First-principles data

We ran rev-vdW-DF2 on Sn2Ge2SSe3 (Pm) (applied [010]–[001] shear of +1.8%) and found that its hole mass (harmonic mean over directions) is 0.356 m_e, its energy relative to the unstrained cell is 0.298 meV/atom and its shear stress is 0.217 GPa. When WTiSSe3 (P3m1) is calculated with WC (remark: doubtful: it includes the strain energy of another functional's geometry), the energy of formation is -0.9 eV/atom. When Mo6GaSb (Pm-3) is calculated with vdW-DF2, the density of states within about 0.2 eV of the Fermi level is 0.524 states/eV per atom. We ran DFT (r2SCAN) on MnCoPdPt (Pmm2) (remark: not the ground state) and found that its net moment is 1.7 μB/atom. When CsRbMnHgF6 (I-4m2) is calculated with DFT-PBEsol, the net moment is 0.3 μB/atom. When silver aluminium telluride (P-3m1) (+1.5% equibiaxial strain in (0001)) is calculated with rSCAN, the density of states within about 0.2 eV of the Fermi level is 0.098 states/eV per atom. When AuAg9In2 (Cmmm) (at 6 GPa) is calculated with PET-OMat-S (machine-learned potential), the volume is 17 Å³/atom. We ran DFT-PBEsol on hR6-calcium disilicide and found that its lattice constant a is 3.853 Å, its lattice constant c is 29.85 Å, its density is 2.499 g/cm³, its mean distance to the nearest neighbour is 2.588 Å and its shortest distance from Ca to another atom is 2.977 Å. Measurements on it find a = 3.89, c = 30.5 Å (CaSi2 type) and a density of 2.5 g/cm³ (C12). We ran DFT (r2SCAN) on SnO2 (P6222) and found that its calculated band gap is 2.7 eV. Experiment gives SnO2 (phase not stated) a band gap of 3.5 eV (approximate value, undoped n-type). We ran DFT-PBEsol on Sn2P (I41/amd) (+1.5% biaxial strain in the (001) plane) and found that its density of states within about 0.2 eV of the Fermi level is 0.390 states/eV per atom, its energy relative to the unstrained cell is 3.622 meV/atom and its mean in-plane stress, positive in tension is 1.808 GPa. When HfNb7C2N6 (Pmm2) (-2.4% equibiaxial strain in (100)) is calculated with DFT-PBE, the volume is 11 Å³/atom. When TaNbAsP (P3m1) (applied [11-20]–[0001] shear of +2.4%) is calculated with MACE-MPA-0 (machine-learned potential), the energy relative to the unstrained cell is 4.163 meV/atom and the shear stress is 3.404 GPa. We ran PBE+D3(BJ) on hexagonal Sb2Te ((0001) biaxial strain, ε∥ = +1%, ε⊥ = 0) and found that its mean distance to the nearest neighbour is 3.005 Å, its shortest distance from Te to its first shell of neighbours is 3.026 Å and its longest distance from Te to its first shell of neighbours is 3.432 Å. When V2Te3 (R-3) (-1% equibiaxial strain in (0001)) is calculated with optB86b-vdW, the net moment is 0.8 μB/atom. When TiVSi2 (Pmmm) is calculated with PET-MAD-S 1.6 (machine-learned potential), the lowest optical phonon at the zone centre (negative if imaginary) is 87.23 cm⁻¹. We ran EAM (force field) on dhcp cobalt (P63/mmc) and found that its volume is 11 Å³/atom. In the lab, Co (Fm-3m) shows a volume of 11.17 Å³/atom (diffraction). When Ga2InB3Sb6 (R3) (at 3 GPa) is calculated with rev-vdW-DF2, the volume is 22 Å³/atom. When quartz-type aluminium arsenate is calculated with SevenNet-l3i5 (machine-learned potential), the energy of formation is -2.0 eV/atom. When AlAsO4 (P3221) is measured, the formation enthalpy is -1431.1 kJ/mol (298.15 K). We ran DFT-PBE on IrCu (P-6m2) and found that its volume is 14 Å³/atom. We ran GW (G₀W₀@PBE) on BaPbHf2O6 (Cm) (remark: doubtful: the step to a band edge, which was taken from another method's bands, may not hold here) and found that its calculated smallest direct gap is 4.843 eV. We ran PBEsol+D3(BJ)-ATM on WMoS2Se2 (P-6m2) and found that its volume is 18 Å³/atom. We ran PBE0@PBE on a sheet of Sn3PbS2Se2 (-0.75% biaxial strain in its plane) (remark: doubtful) and found that its electron affinity is 2.7 eV. We ran PET-MAD-S 1.6 (machine-learned potential) on Ge3Si (P3m1) (-1% [0001] uniaxial strain) and found that its volume is 22 Å³/atom. We ran DFT-PBEsol on H4MnO2Br2 (C2/m) (+1% uniaxial strain along [010]) (remark: not the ground state) and found that its calculated band gap is 1.5 eV.